Computed values

Task: estimate the r²SCAN-L result for HfPdCuIn (F-43m, no. 216).
Answer: electronic density of states near the Fermi level (within about 0.2 eV) 0.391 states/eV per atom and mean Fermi speed 5.213 10⁵ m/s

Task: estimate the HISS result for ZnAg₃ (Pmmm, no. 47).
Answer: electronic density of states near the Fermi level (within about 0.2 eV) 0.204 states/eV per atom and mean Fermi speed 13.63 10⁵ m/s

Task: estimate the PET-OMat-S (machine-learned potential) result for VMoIrRh (Pmmm).
Answer: K0 255 GPa

Task: estimate the r²SCAN+rVV10 result for TiTaIn₂ (P4/mmm, no. 123).
Answer: volume 18.9 Å³ per atom

Q: What does HSE06 hybrid DFT give for Mg₃NiO₄ (Pm-3m, no. 221) (uniaxial strain ∥ [110]: -3%)?
A: The net magnetic moment μ is 0.00 μ_B/atom.

Q: What does r2SCAN meta-GGA give for Co₄Ni₂AlIn₅ (I4/mmm, no. 139)?
A: The wavenumber of the lowest-lying optical phonon at the Brillouin zone centre (negative if imaginary) is 90.30 cm⁻¹.

Q: What does SevenNet-l3i5 (machine-learned potential) give for LiSr₂NTe (P4/mmm, no. 123)?
A: The formation energy is -1.01 eV/atom.

Q: What does HISS give for Cu₂HgGeS₂Te₂ (Fmm2, no. 42) (remark: doubtful)?
A: The computed band gap is 0.94 eV.

Q: What does DFT (PBEsol) give for Hf4Si2CN (P-3m1)?
A: The formation energy is -1.05 eV/atom.

Task: estimate the r2SCAN meta-GGA result for ScTiZr6Cu4 (I4mm) (+2.4% biaxial strain in the (001) plane, other dimensions held).
Answer: electronic density of states near the Fermi level (within about 0.4 eV) 0.758 states/eV per atom, ΔE vs. the undeformed cell 15.50 meV per atom and ⟨σ∥⟩ (tension positive) 5.254 GPa

Task: estimate the r2SCAN meta-GGA result for MgScCuAg₃ (R3m, no. 160).
Answer: density 7.037 g/cm^3, avg. NN distance rNN 2.763 Å, a-axis lattice constant 5.433 Å, lattice constant c 12.64 Å, mean interatomic distance between copper and its 6 nearest neighbouring atoms 2.626 Å and mean interatomic distance between silver and its 6 nearest neighbouring atoms 2.686 Å

Task: estimate the PET-MAD-S 1.6 (machine-learned potential) result for CsLiHgF₆ (P3m1, no. 156).
Answer: wavenumber of the lowest-lying optical phonon at the Brillouin zone centre (negative if imaginary) -40.77 cm⁻¹

Q: What does SCAN0 give for BeCdGeS₃O (P1, no. 1)?
A: The computed band gap is 3.99 eV.

Task: estimate the DFT (PBEsol) result for Ca₃PtO₄ (I4/mmm, no. 139).
Answer: effective mass of electrons 0.84 m_0

Q: What does SevenNet-0 (machine-learned potential) give for Au₂AgIn (I-4m2, no. 119)?
A: The polycrystalline shear modulus in the Voigt-Reuss-Hill approximation is 4.37 GPa, the aggregate Young's modulus Y (VRH) is 12.94 GPa, the elastic tensor component C11 is 114.5 GPa, the elastic tensor component C12 is 102.7 GPa, the elastic tensor component C13 is 92.68 GPa and the elastic tensor component C33 is 111.5 GPa.

Q: What does PBEsol+DMFT give for VCrTi₂Ta₂C₆ (C2, no. 5)?
A: The largest screened d-shell local moment in the paramagnetic phase is 0.987 μ_B, the maximum short-time (τ = 0) d-shell moment is 2.155 μ_B and the quasiparticle mass renormalization is 1.574.

Q: What does DFT (PBEsol) give for Rb2FeRuO6 (R3m)?
A: The net magnetic moment μ is 0.13 μ_B/atom.

Task: estimate the PBEsol+DMFT result for Ni₂GaSi (P6₃/mmc, no. 194).
Answer: largest screened d-shell local moment in the paramagnetic phase 0.018 μ_B, maximum short-time (τ = 0) d-shell moment 0.962 μ_B and quasiparticle mass renormalization 1.164

Task: estimate the HSE12s result for Ni₂AuCd (P4/mmm, no. 123).
Answer: wavenumber of the lowest-lying optical phonon at the Brillouin zone centre (negative if imaginary) 76.66 cm⁻¹

Q: What does DFT (PBEsol) give for ZrTi₃O₂S₂ (P3m1, no. 156)?
A: The wavenumber of the lowest-lying optical phonon at the Brillouin zone centre (negative if imaginary) is 113.7 cm⁻¹.

Q: What does r2SCAN meta-GGA give for Pb2MgSn2S5 (R-3m) (on the lattice of Pb2CdSn2S5)?
A: The wavenumber of the lowest-lying optical phonon at the Brillouin zone centre (negative if imaginary) is -32.93 cm⁻¹.

Task: estimate the MS-PBEl result for TaCr₂ (I4₁/amd, no. 141).
Answer: volume 13.5 Å³ per atom
Experiment gives TaCr2 (P63/mmc) a volume of 14.11 Å³/atom (diffraction).

Q: What does DFT (PBEsol) give for Ca₂AuPd (P4/mmm, no. 123) (remark: without LO-TO splitting)?
A: The highest-frequency Γ mode without LO–TO splitting is 209 cm⁻¹.

Task: estimate the DFT (PBEsol) result for Ag₃TiF₇ (R3m, no. 160) (uniaxial strain ∥ [11-20]: -1%).
Answer: volume 13.0 Å³ per atom